We ran GGA-PBE on Li8MgMn3Ni4 (P-43m, No. 215) and found that its magnetization M is 0.76 Bohr magnetons per atom.
We ran GGA-PBEsol on MoNbN2 (P321, No. 150) and found that its E_f is -0.89 eV atom⁻¹.
When cubic BaZrO3 (-2% biaxial strain in the (111) plane) is calculated with MACE-MPA-0 (machine-learned potential), the average volume per atom is 15.1 Å3/atom. As measured, unstrained BaZrO3 (Pm-3m) has a volume of 14.73 Å³/atom (diffraction).
We ran GGA-PBEsol on NbO (Pm-3m, No. 221) (-1% biaxial strain in the (001) plane) and found that its mass density is 7.491 g/cc, its mean NN distance is 2.075 Å, its shortest center-to-vertex distance in the Nb coordination polyhedron is 2.075 Å, its longest Nb–X distance (X = first-shell neighbor) is 2.103 Å and its lattice strain perpendicular to the (001) planes is 0.366 %. In experiments on unstrained NbO (Pm-3m), the density is 7.3 g/cm³ (X-ray).
We ran SevenNet-l3i5 (machine-learned potential) on TiSe (P63/mmc, No. 194) (-2.4% biaxial strain in the (0001) plane) and found that its average volume per atom is 16.7 Å3/atom. In experiments on unstrained TiSe (P63/mmc), the volume is 17.06 Å³/atom (diffraction).
When Ge3Si (P3m1) is calculated with MACE-MPA-0 (machine-learned potential), the average volume per atom is 22.6 Å3/atom.
When WMoZn12 (R-3m, No. 166) is calculated with MACE-MPA-0 (machine-learned potential), the compression modulus is 130 GPa.
When FePtPdNi (Pmmm, No. 47) (at 16 GPa) is calculated with r²SCAN, the magnetization M is 1.24 Bohr magnetons per atom.
We ran GFN1-xTB (tight binding) on InGa2Al3As6 (Cm) and found that its average volume per atom is 22.9 Å3/atom.
We ran rVV10 on molybdomenite (PbSeO3) and found that its theoretical E_g^dir is 2.732 eV. Experimentally, PbSeO3 (P21/m) has a band gap of 3.17 eV.
When LiAg2Al (Fm-3m) is calculated with GGA-PBE, the density of states within about 0.2 eV of the Fermi energy is 0.279 states/eV per atom, the average band velocity magnitude at E_F is 12.02 10⁵ m/s, the Hill-averaged shear modulus G_H is 33.87 GPa, the Hill Young's modulus E_H is 88.14 GPa, the elastic stiffness c11 is 95.26 GPa and the elastic stiffness c12 is 63.29 GPa.
When InGa3Sb4 (P-4m2) (Pmm2 order) is calculated with r²SCAN, the ΔE vs. P-4m2 order is -0.060 meV/atom.